{"compound": "molybdenum diphosphide (MoP2)", "space_group": "Cmc21", "method": "PBEsol", "lattice parameter along the a axis [Å]": 3.125, "cell length b [Å]": 11.15, "c-axis lattice parameter [Å]": 4.957, "mass per unit volume [g/cm³]": 6.071, "mean nearest-neighbour (NN) spacing [Å]": 2.267, "shortest interatomic contact [Å]": 2.166, "measured": "a = 3.13, b = 11.12 Å (single crystal, single-crystal X-ray diffraction, on the paper's own axes)"}